How well do first-principles methods describe K6MnTe4 (P63mc)?

Lattice constant c. Calculations give 8.386 Å with r²SCAN. In the lab it is 8.387 Å (diffraction).

Lattice constant a. Calculations give 10.97 Å with r²SCAN. In the lab it is 10.911 Å (diffraction).

Volume. Calculations give 38.77 Å³/atom with r²SCAN+rVV10 and 39.86 Å³/atom with r²SCAN. In the lab it is 39.30 Å³/atom (diffraction).